Simulation summary

SevenNet-l3i5 (machine-learned potential) run on MgAgF4 [P2_1/c, monoclinic] (remark: without LO-TO splitting) finished: top zone-centre optical mode = 446 1/cm
PET-MAD-S 1.6+D3(BJ) (machine-learned potential) run on HgZn3S3Te [R3m], +1.6% uniaxial strain along [1-100] (remark: without LO-TO splitting) finished: top zone-centre optical mode = 327 1/cm
r2SCAN+D4 run on BSiPN4 [R3] (remark: without LO-TO splitting) finished: top zone-centre optical mode = 1403 1/cm
DFT-r2SCAN run on Fe2CoNiPd4P4 [I-42m, tetragonal], sheared by +2.25% between the [100] and [001] axes (remark: without LO-TO splitting) finished: top zone-centre optical mode = 456 1/cm
BLYP run on hexagonal GaP (remark: without LO-TO splitting) finished: top zone-centre optical mode = 337 1/cm; vs expt.: GaP (F-43m): highest zone-centre phonon 364.8 cm⁻¹ (far-infrared ellipsometry)
DFT-r2SCAN run on Y2ZrO5 [Cmc2_1, orthorhombic], keeping the Bi2ZrO5 lattice (remark: without LO-TO splitting) finished: top zone-centre optical mode = 825 1/cm
optPBE-vdW run on NaZn2AlTe4 [I-42m, tetragonal] (remark: without LO-TO splitting) finished: top zone-centre optical mode = 295 1/cm
DFT-HSE06 run on Tl2SiSe3 [P-1], -2.4% biaxial strain in the (001) plane (remark: without LO-TO splitting) finished: top zone-centre optical mode = 465 1/cm